First-principles data

O substituting for N in GaAl3N4 (I-42m) (1 in 20) was studied in HSE06 hybrid DFT, where its theoretical widest band gap in the vicinity of the Fermi level equals 4.415 eV and its theoretical energy gap between occupied and unoccupied states equals 0.000 eV. As measured, Al0.75Ga0.25N (alloy, wurtzite, P63mc) has a band gap of 5.25 eV (film, 300 K, deep-UV photoluminescence).

Within DFT (PBEsol), Ge2P4RuSn2 (P1, #1) is found to have a heat of formation of -0.2 eV/atom.

The (010) surface of ordered In0.25Al0.75P (Cm, #8) (t_film = 7.9 Å) was studied in r2SCAN meta-GGA, where its E_surf equals 0.8 J m⁻².

Within r2SCAN meta-GGA, Cu-site Rh in delafossite CuGaO2 (Rh doping level: 25%) is found to have a length of lattice vector a of 2.942 Å, a length of lattice vector c of 17.49 Å, a doped-site bond distance d_avg, averaged over the 2 nearest neighbours of 2.006 Å and a ΔV/V (per-atom volumes) of 0.320 %.

Neutral interstitial C in AgAu5 (P4/mmm, #123) (24-atom simulation cell) was studied in optB86b-vdW, where its DOS within ~0.4 eV of EF equals 0.322 states/eV per atom.

The (110) surface of Hf4Ru5Y (P4/mmm, #123) (t_film = 6.9 Å) was studied in r2SCAN meta-GGA, where its E_vac − EF equals 4.3 eV.

B4Li2O7 (I4_1cd, #110) was studied in r²SCAN+rVV10, where its theoretical widest band gap in the vicinity of the Fermi level equals 6.184 eV and its theoretical energy gap between occupied and unoccupied states equals 6.184 eV. As measured, it has an optical gap of 7.3 eV (absorption edge).

GeS3Tl2 (P-1, #2) was studied in DD-r²SCANH, where its theoretical widest band gap in the vicinity of the Fermi level equals 2.463 eV and its theoretical energy gap between occupied and unoccupied states equals 2.463 eV. In experiments on GeS3Tl2 (P-1), the band gap is 2.3 eV.